First-principles data

When wurtzite-derived Zn₃MoN₄ is calculated with r2SCAN, the formation energy is -0.36 eV/atom.
We ran r2SCAN on Na₂ZrF₆ [Pmn2₁] and found that its volume is 12.9 Å³/atom. As measured, Na2ZrF6 (P21/c) has a volume of 13.34 Å³/atom (diffraction).
We ran RPBE on a (112)-oriented surface of AcCuSi [I4₁md] and found that its adsorption energy of N by RPBE is -0.92 eV.
When CaLaNiCu3 [Cm] is calculated with r2SCAN, the magnetic moment is 0.00 μB/atom.
When a (101)-oriented surface of Ba₂PtAg [P2₁/m] is calculated with r2SCAN, the surface energy is 0.46 J/m2.
When ThIr₂Si₂ [I4/mmm] is calculated with PBEsol, the volume is 16.8 Å³/atom.
When NiZrTe [I4/mmm] is calculated with r2SCAN+rVV10, the magnetic moment is 0.00 μB/atom.
We ran r2SCAN+rVV10 on the (001) surface of RbPtGe2Sb [I4mm] (another cut) and found that its surface energy is 0.66 J/m2.
We ran RPBE on a (120)-oriented surface of Ni₄SiP [Pmn2₁] and found that its adsorption energy of H by RPBE is -0.35 eV.
When a (101̄3)-oriented surface of HfPt₃ [P6₃/mmc] is calculated with r2SCAN, the work function is 4.75 eV.
We ran r2SCAN+rVV10, against HSE06's band edges on interstitial H in LiYTe₂ [P3̄m1] and found that its defect's deepest level, from the nearer band edge is 0.57 eV, its defect's donor level, below the conduction-band bottom is 0.98 eV and its interstitial hydrogen's acceptor level above the valence-band top is 0.57 eV.
We ran r2SCAN on Ba₂IrPt [P3̄m1] (remark: the magnetic order is undecided) and found that its magnetic moment is 0.07 μB/atom.
When KLiO [Cmce] is calculated with r2SCAN, the calculated least direct gap is 2.22 eV.
We ran r2SCAN on Mg₂Zr₃As₅ [C2/m] and found that its density is 5.61 g/cm³, its energy above competing phases is 33 meV/atom, its cohesive energy is 4.53 eV/atom and its states at Fermi level is 0.24 per eV per atom.
We ran PBE with spin-orbit coupling, by independent particles and with the shift to HSE06's gap on ThTeF₂ [Pmmn] (gap: HSE06, wavelength: 589, thickness: 500) and found that its electronic permittivity by independent particles with spin-orbit coupling is 7.38.
When Ba₃PdO [R3̄c] is calculated with r2SCAN+rVV10, the volume is 29.3 Å³/atom.